Calculations on BeNaAgSiSe₄ (I-4, no. 82) (ε = -2.4% along [110], all other strain components zero) with r2SCAN meta-GGA yield a theoretical band gap of 2.11 eV.
With r²SCAN+SOC, we obtain for CuGeAsTe (R3m, no. 160) (at the lattice parameters of CuSiAsTe) a theoretical band gap of 0.00 eV.
With SevenNet-l3i5 (machine-learned potential), we obtain for La2CuGe (Fm-3m) a lowest optical phonon frequency at Γ (imaginary shown as negative) of 54.16 cm⁻¹.
Calculations on InB3P2As2 (Amm2) with DFT-LDA (remark: without LO-TO splitting) yield a highest optical phonon frequency at Γ of 708 cm⁻¹.
Calculations on Cr₃Co (Pmmm, no. 47) with DFT (PBEsol) yield a ρ of 8.137 g/cm³, a ⟨dNN⟩ of 2.396 Å, an a of 2.396 Å, a lattice constant b of 3.620 Å, a cell length c of 5.057 Å and a mean distance d_avg of the 12 nearest atoms from the Cr site of 2.500 Å.
Experiment gives SnO2 (phase not stated) a band gap of 3.6 eV (bulk, approximate). Calculations on SnO₂ (Fddd, no. 70) with RS-DDH yield a theoretical band gap of 3.97 eV.
As measured, YSi2 (P6/mmm) has a volume of 17.71 Å³/atom (diffraction). Calculations on YSi2 (Fddd) with BEEF-vdW yield an average volume per atom of 19.1 Å³/atom.
Calculations on Nb₂Hf₂GeSi (P4mm, no. 99) with optB86b-vdW yield a density of states within about 0.2 eV of the Fermi energy of 0.692 states/eV per atom.
Calculations on Nb₂Cu₃ (Immm, no. 71) (at the lattice parameters of Nb₂Pd₃) with vdW-DF2 yield a density of states within about 0.2 eV of the Fermi energy of 0.842 states/eV per atom.
With DFT (PBEsol), we obtain for Al₅P₂AsN₂ (I-4m2, no. 119) (at 1.5 GPa) an average volume per atom of 15.8 Å³/atom.
With r2SCAN meta-GGA, we obtain for AgTl3As2Se2 (P-4m2) a lowest optical phonon frequency at Γ (imaginary shown as negative) of 23.14 cm⁻¹.
With HSE06 hybrid DFT, we obtain for Cu2AlGaS2Se2 (C2) a theoretical band gap of 2.18 eV.
With DFT-LDA, we obtain for NbTi3Ge2 (I4mm) an average volume per atom of 15.5 Å³/atom.
With PBEsol+D3(BJ), we obtain for Al3Ga2Sb2As3 (Cm) (+1% biaxial strain in the (001) plane) a theoretical minimum direct band gap of 0.832 eV.
With MS-B86bl, we obtain for K₂PdSe₂ (Cmc2₁, no. 36) an average volume per atom of 29.5 Å³/atom.
With DFT (PBEsol), we obtain for Al5PSb4 (R3m) (at 3 GPa) a lowest optical phonon frequency at Γ (imaginary shown as negative) of 35.03 cm⁻¹, an average κL at room temperature of 17.28 W/m·K, a phonon thermal conductivity perpendicular to the c-axis at room temperature of 19.14 W/m·K and an average lattice thermal conductivity of the isotopically pure crystal at room temperature of 17.49 W/m·K.